Q: What does MACE-MPA-0 (machine-learned potential) give for NiSi [Pmmn] (remark: doubtful)?
A: The average volume per atom is 11.5 Å3/atom.
As measured, NiSi (Pnma) has a volume of 12.15 Å³/atom (diffraction).

Q: What does DFT-PBE give for SnReSe4 [P3m1] (on the lattice of SnReS4)?
A: The magnetic moment is 0.14 μ_B/atom.

Q: What does DFT-PBE give for Rb2SnF6 [P-3m1] (on the lattice of Rb2GeF6)?
A: The mean nearest-neighbor separation is 2.208 Å and the avg. NN distance at the Sn site (6 neighbors) is 2.002 Å.

Task: estimate the PBE+D4 result for In$_{5}$PAs$_{4}$ [R3m] (remark: without LO-TO splitting).
Answer: highest phonon wavenumber at q = 0 (without LO–TO splitting) 310 cm⁻¹